{"compound": "ordered Sn₀.₅Ge₀.₅Se₀.₅Te₀.₅", "space_group": "Pm, #6", "system": "two-dimensional crystal, 1-layer slab", "method": "LDA", "calculated band gap [eV]": 0.4}
{"compound": "(112̄0)-oriented SrFCl surface", "space_group": "P6₃/mmc, #194", "system": "thickness t = 6.2 Å", "method": "HSE06@PBE", "calculated band gap [eV]": 6.2}
{"compound": "AlNi intermetallic", "space_group": "R3̄m, #166", "method": "PBE", "calculated band gap [eV]": 0.0, "expt.": "AlNi (CsCl structure, Pm-3m): band gap 0 eV (metallic, no gap)"}
{"compound": "CoPAs2Cl2", "space_group": "C2", "system": "sheet, 1 layer", "method": "rev-vdW-DF2", "calculated band gap [eV]": 0.2}
{"compound": "TiMoN2", "space_group": "P-3m1", "system": "(10-10) surface, 9.7 Å film", "method": "LDA", "calculated band gap [eV]": 0.0}
{"compound": "(100)-oriented GaPO₄ surface", "space_group": "I4̄, #82", "system": "thickness t = 9.9 Å", "method": "PBEsol", "calculated band gap [eV]": 3.2, "expt.": "bulk GaPO4 (P3121): band gap 7.1 eV"}
{"compound": "(112̄0)-oriented CdBeSeTe surface", "space_group": "P3m1, #156", "system": "thickness t = 12.5 Å", "method": "LDA", "calculated band gap [eV]": 1.4}
{"compound": "ordered BeZn₀.₅Cd₀.₅Se₁.₅Te₀.₅", "space_group": "Pmm2, #25", "method": "r2SCAN+D3(BJ)", "calculated band gap [eV]": 1.6}
{"compound": "ScCu₂InO₄ (scandium copper indium oxide)", "space_group": "C2/m, #12", "method": "HSEsol", "calculated band gap [eV]": 2.5}
{"compound": "AlPO₄", "space_group": "P2₁, #4", "method": "PBEsol", "calculated band gap [eV]": 5.5, "expt.": "AlPO4 (phase not stated): optical gap 8.1 eV"}
{"compound": "(010)-oriented BeCd₄Se₂Te₃ surface", "space_group": "Cm, #8", "system": "thickness t = 6.5 Å", "method": "HSE06@PBE", "calculated band gap [eV]": 2.3}
{"compound": "In₂AlP₃ (indium aluminum phosphide)", "space_group": "P3m1, #156", "system": "(112̄0) facet, thickness t = 6.1 Å", "method": "HSE06@PBE", "calculated band gap [eV]": 1.3}
{"compound": "ZrSSe", "space_group": "P3m1, #156", "system": "two-dimensional crystal, 4L", "method": "optB88-vdW", "calculated band gap [eV]": 0.2, "expt.": "bulk ZrSSe (alloy, P-3m1): band gap 1.32 eV (optical absorption)"}
{"compound": "PdSn intermetallic", "system": "slab model of the (100) surface, approximately 9 Å thick, with Si on the outermost Sn sites", "method": "PW91", "calculated band gap [eV]": 0.0}
{"compound": "PdInSn₂ intermetallic", "space_group": "P3̄m1, #164", "system": "(112̄0) facet, thickness t = 4.5 Å", "method": "PBE", "calculated band gap [eV]": 0.0}
{"compound": "B2 AuMg", "space_group": "Pm-3m", "system": "(110) surface, 9.2 Å film", "method": "PBE+D3", "calculated band gap [eV]": 0.0}
{"compound": "Ge4SSeTe2", "space_group": "P21/m", "method": "HSE06", "calculated band gap [eV]": 0.7}
{"compound": "GaAs (gallium arsenide)", "system": "slab model of the (110) surface, approximately 8 Å thick, with Sb on the outermost As sites", "method": "HSE06@PBE", "calculated band gap [eV]": 1.1}
{"compound": "(010)-oriented Ga₂AlNAs₂ surface", "space_group": "Imm2, #44", "system": "thickness t = 3.8 Å", "method": "optB88-vdW", "calculated band gap [eV]": 0.9}
{"compound": "Mo2C", "space_group": "Pbcn", "system": "(010) surface, 6.0 Å film", "method": "PBE", "calculated band gap [eV]": 0.0, "expt.": "bulk Mo2C (Pbcn): band gap 0 eV (a metal, no gap)"}
{"compound": "(110)-oriented NaLiSiH₆ surface", "space_group": "F4̄3m, #216", "system": "thickness t = 10.0 Å", "method": "HSE06@PBE", "calculated band gap [eV]": 2.9}
{"compound": "Ta₄Cr₃WN₈ (tantalum chromium tungsten nitride)", "space_group": "P6̄m2, #187", "method": "MS2", "calculated band gap [eV]": 0.0}
{"compound": "(001)-oriented scheelite-type PbMoO₄ surface", "system": "thickness t = 6.0 Å", "method": "r2SCAN", "calculated band gap [eV]": 3.5}
{"compound": "Pt₅PdSi₃ (platinum palladium silicide)", "space_group": "C2, #5", "method": "PBE", "calculated band gap [eV]": 0.0}